Calculated properties

Compound, Symmetry, System, Functional, Remark, Result, measured
AgGa₂Ge, P4/mmm, -, GGA-PBEsol, -, bulk elastic modulus 77 GPa, -
Ir₄NiSi₂, R3̄m, +3% (0001) biaxial strain, PET-OMAD-S (machine-learned potential), -, average volume per atom 13.9 Å³ per atom, -
H₂InI₅, P1, -, PBEsol+D3(BJ), -, average volume per atom 30.8 Å³ per atom, -
SbAlNP, P222₁, cell parameters taken from GaAlNP, r²SCAN, -, average DOS within approximately ±0.2 eV of the Fermi level 0.144 states/eV per atom, -
Cu₂Sn, Fm3̄m, -, r²SCAN, without LO-TO splitting, highest phonon wavenumber at q = 0 (without LO–TO splitting) 194 cm-1, -
BeZnTe2, P3m1, -1.5% biaxial strain in the (0001) plane, PET-OMat-S (machine-learned potential), -, "total energy per atom referenced to zero strain 4.114 meV per atom; average in-plane normal stress (+ tensile, − compressive) -1.710 GPa", -
Co2P2O7, C2/m, -, PBEsol+SOC, -, total magnetic moment per atom 0.54 Bohr magnetons per atom, -
Zr₃PdCu₂Al₃, P6̄2m, -, MACE-MPA-0 (machine-learned potential), -, formation energy from the elements -0.55 eV per atom, -
Cd₅ZnTeS₃Se₂, Cm, -, PET-OMat-S (machine-learned potential), -, formation energy from the elements -0.59 eV per atom, -
NbOClBr₂, C2, [100] axis strained uniaxially by -1.6%, rVV10, -, average volume per atom 24.8 Å³ per atom, -
MgY₂, P4/mmm, -, LDA, -, average volume per atom 26.8 Å³ per atom, -
BaSiS₃, C2/m, -, GGA-PBEsol, -, directionally averaged long-wavelength refractive index 2.305, -
Cd₃PbS₄, Pm3̄m, -, HSE06, doubtful: the cell and its end members may not have kept one structure, alloy formation enthalpy from the Fm3̄m parent compounds PbS and CdS 65.59 meV per atom, -
La₂YF₃At₆, Cm, -, rVV10, -, harmonic average of the effective mass of holes over crystal directions 0.479 m_e; Voigt–Reuss–Hill shear modulus 13.60 GPa; Young's modulus (Voigt–Reuss–Hill average) 35.43 GPa; frequency of the highest optical mode at Γ in the computed cell 258.9 cm-1; alloy formation enthalpy from the R3m parent compounds LaFAt₂ and YFAt₂ 3.590 meV per atom; ν_VRH 0.303, -
Ba₆Sr₂MgCa₃, Imm2, -, PET-MAD-S 1.6 (machine-learned potential), -, lowest zone-centre optic mode frequency (negative when imaginary) 24.52 cm-1, -
CaMg3, Fm-3m, -, SCAN, -, theoretical band gap 0.00 eV, -
Sr₂CAs₂ClBr, Cm, [010] axis strained uniaxially by -1%, WC, -, average volume per atom 28.5 Å³ per atom, -
Ca₃Al₄Cd₂, P6̄2m, -, GGA-PBEsol, -, intrinsic resistivity at 300 K 27.6 μΩ·cm, -
CaLaGaSi, Amm2, -, HSE06, -, theoretical band gap 0.00 eV, -
2H-WS₂, P6₃/mmc, [112̄0] axis strained uniaxially by +1.5%, rev-vdW-DF2, without LO-TO splitting, highest phonon wavenumber at q = 0 (without LO–TO splitting) 428 cm-1, "WS2 (P63/mmc): highest zone-centre phonon 438 cm⁻¹ (at 300 K, by infrared reflectance, on a pressed pellet)"
AlBNP, P3m1, P = 15 GPa, r²SCAN, -, theoretical band gap 1.30 eV, -
Mg₂Cd₂ZnTe₅, R3m, -, r²SCAN, without LO-TO splitting, highest phonon wavenumber at q = 0 (without LO–TO splitting) 279 cm-1, -
Mo₃N, P6̄m2, -, GGA-PBEsol, -, formation energy from the elements -0.15 eV per atom, -
orthorhombic Sb₂Se₃, Pnma, [001] axis strained uniaxially by +1%, r2SCAN+D3(BJ), -, total energy per atom referenced to zero strain 0.272 meV per atom; axial stress under uniaxial loading (tensile positive) 0.315 GPa, -
SrZnOTe, P6₃mc, -, MS0, -, average volume per atom 23.5 Å³ per atom, -
VCuAl₂, P4/mmm, cell parameters taken from VPtAl₂, r²SCAN, -, ρ0λ within the basal plane 18.87 10⁻¹⁶ Ω m²; out-of-plane (c-axis) ρλ product 14.87 10⁻¹⁶ Ω m², -
LiPbSb, P4/nmm, -, PET-OMAD-S+D3(BJ) (machine-learned potential), -, formation energy from the elements -0.32 eV per atom, -
L12 CrPd3, Pm-3m, -, rVV10, not the ground state, average volume per atom 15.2 Å³ per atom, -
Lu₂Rh₂Sb, Immm, -, r2SCAN+SOC, -, formation energy from the elements -0.95 eV per atom, -
La2AsTe, R-3m, +0.5% biaxial strain in the (11-20) plane, r²SCAN, -, lowest zone-centre optic mode frequency (negative when imaginary) 95.29 cm-1, -
Al₅As₃Sb₂, I4̄m2, -, GGA-PBEsol, doubtful, static relative permittivity 12.5, -
Nb₁₀AgAu, C2/m, -, r²SCAN, -, average volume per atom 17.9 Å³ per atom, -